compound & symmetry & system & expt. & functional & remark & result \\
\hline
YGe2SbTe5 & P3m1 & - & - & DFT (PBE) & doubtful: it includes the strain energy of another functional's geometry & energy of formation -0.5 eV/atom \\
AlInO3 & R3m, rhombohedral & with the lattice vectors of GaAlO3 & - & GW (G₀W₀@PBE) & - & calculated smallest direct gap 1.900 eV \\
wurtzite HgSe & - & - & HgSe (zinc blende, F-43m): bulk modulus = 51.6 GPa (high-pressure elastic constant measurement) & DFT (PBE) & - & bulk modulus 42 GPa \\
ordered In0.5Al0.5P & P3m1, trigonal & with the lattice vectors of InGaP2 & - & DFT (PBE) & - & mean distance to the nearest neighbour 2.450 Å; mean distance from the Al site to its 4 nearest neighbours 2.435 Å \\